Calculated properties

Formula  Symmetry  Case  Method  Remark  Result  experimental value
Al3VO4Cl4  Fmm2  -  r2SCAN+D3(BJ)  -  atomic volume 15 Å³ per atom  -
Cu2CdTiS2Te2  Fmm2  2 GPa  MACE-MPA-0 (machine-learned potential)  without LO-TO splitting  highest phonon wavenumber at q = 0 (without LO–TO splitting) 362 cm-1  -
HfTiNbGe  P4mm  cell parameters taken from HfTiNbSn  r2SCAN  -  min. optical phonon freq. at Γ (imag. as negative) 105.3 cm-1  -
Nb5Cr  Cmmm  -  HSE06  -  D(E) averaged from about 0.2 eV below to about 0.2 eV above E_F 0.966 states/eV per atom  -
ordered Mo0.25W0.75  Immm  (010)-plane biaxial strain: -1%  r2SCAN+SOC  -  atomic volume 16 Å³ per atom  -
RhScAl2S6  R-3  -  vdW-DF2  -  K_0 69 GPa  -
SrNi2As2  I4/mmm  -1.5% biaxial strain in the (100) plane  PBEsol  without LO-TO splitting  highest phonon wavenumber at q = 0 (without LO–TO splitting) 251 cm-1  -
β-Si3N4  -  under uniaxial strain of +1% in the [0001] direction  DD-r2SCANH  -  calculated energy gap 6.7 eV  unstrained Si3N4 (amorphous): band gap 5.0 eV (approximate value)
RbIn2ClBr2  I4/mmm  -  GW (G₀W₀@r2SCAN)  -  calculated lowest direct band-gap energy E_dir 3.144 eV  -
Mg4Cd3O7  I4/mmm  -  HSE06  -  calculated lowest direct band-gap energy E_dir 2.385 eV  -
InAl4P2Sb3  R3m  -  PET-OMat-S (machine-learned potential)  without LO-TO splitting  highest phonon wavenumber at q = 0 (without LO–TO splitting) 410 cm-1  -
ordered K0.25Rb0.75ClF  Amm2  [001], [100] shear strain component = +1.8%  r2SCAN  -  calculated energy gap 3.3 eV  -
Mg3PI3  Pm  -  vdW-DF2  -  electron band mass 0.23 m_e  -
Al2SnO5  Cmcm  -  LAK  doubtful: it includes the strain energy of another functional's geometry  E_f -2.8 eV/atom  -
CoNiCuAl3  P3m1  (11-20)-plane biaxial strain: -0.8%  r2SCAN  -  D(E) averaged from about 0.2 eV below to about 0.2 eV above E_F 0.394 states/eV per atom; Drude plasma energy ħω_p averaged over directions 4.989 eV; orientation-averaged ρλ product 12.05 10⁻¹⁶ Ω m²; energy difference ΔE with respect to the unstrained lattice 1.703 meV/atom; average in-plane normal stress (+ tensile, − compressive) -2.890 GPa  -
TiV2TaC4  Pmm2  -  PET-OMAD-S (machine-learned potential)  without LO-TO splitting  highest phonon wavenumber at q = 0 (without LO–TO splitting) 709 cm-1  -
SnGe2Se6  C2/m  -  rVV10  without LO-TO splitting  highest phonon wavenumber at q = 0 (without LO–TO splitting) 237 cm-1  -
ordered In0.25Ga0.75P  R3m  -  r2SCAN  without LO-TO splitting  highest phonon wavenumber at q = 0 (without LO–TO splitting) 385 cm-1  -
GeHgSe2  R3m  -  rVV10  without LO-TO splitting  highest phonon wavenumber at q = 0 (without LO–TO splitting) 213 cm-1  -
Mg2GeO4  Imma  -  PET-OMAD-S (machine-learned potential)  -  atomic volume 10 Å³ per atom  Mg2GeO4 (Fd-3m): volume 10.01 Å³/atom (diffraction)
InAl2NAs2  Imm2  -  PET-OMat-S (machine-learned potential)  -  atomic volume 20 Å³ per atom  -
anticotunnite Li2O  -  -  r2SCAN  -  atomic volume 8 Å³ per atom  Li2O (Fm-3m): volume 8.22 Å³/atom (diffraction)
ordered Ba0.75Ca0.25S  Cmmm  -  HSE06  -  calculated lowest direct band-gap energy E_dir 3.124 eV  -
BaAu  R-3m  -  BEEF-vdW  doubtful  min. optical phonon freq. at Γ (imag. as negative) 34.28 cm-1  -